La₅Se₅S₂ [C2/m] was studied in r²SCAN+rVV10, where its bulk elastic modulus equals 65 GPa.
Within r²SCAN+rVV10, h-BN [P63/mmc] is found to have a bulk elastic modulus of 145 GPa. When it is measured, the bulk modulus is 27.4 GPa (hexagonal layered, AA' stacking, 300 K, high-pressure powder XRD in diamond anvil cell).
Within r²SCAN+U, Ca2VO3 [P-3m1] is found to have a bulk elastic modulus of 137 GPa.
Within r²SCAN, Mg₆LaGe₂ [P4/mmm] is found to have a bulk elastic modulus of 52 GPa.
C₁₀H₁₄N₄O₄S [Fdd2] was studied in r²SCAN+rVV10, where its bulk elastic modulus equals 20 GPa.
Within r²SCAN, Zn₁₀LaSr [Pmmm] is found to have a bulk elastic modulus of 72 GPa.
Within r²SCAN, AuAg₂ [Cm] is found to have a bulk elastic modulus of 117 GPa.
Within r²SCAN, Pt₈Mo [I4/mmm] is found to have a bulk elastic modulus of 277 GPa.
Within r²SCAN+rVV10, BaTaSe3 [P63/mmc] is found to have a bulk elastic modulus of 53 GPa.
C₈H₂₀AlNO [P-1] was studied in r²SCAN+rVV10, where its bulk elastic modulus equals 11 GPa.
Ga₂Cr [P4/mmm] was studied in r²SCAN, where its bulk elastic modulus equals 73 GPa.
CoNbSi [Pnma] was studied in r²SCAN, where its bulk elastic modulus equals 235 GPa.
CuAl2Cr3S8 [R3m] was studied in r²SCAN, where its bulk elastic modulus equals 98 GPa.
Within r²SCAN+rVV10, BiRhBa [C2/m] is found to have a bulk elastic modulus of 43 GPa.
IrY₂GeSi [C2/m] was studied in r²SCAN, where its bulk elastic modulus equals 110 GPa.
Zn₄Rh₂La₃ [C2/m] was studied in r²SCAN, where its bulk elastic modulus equals 68 GPa.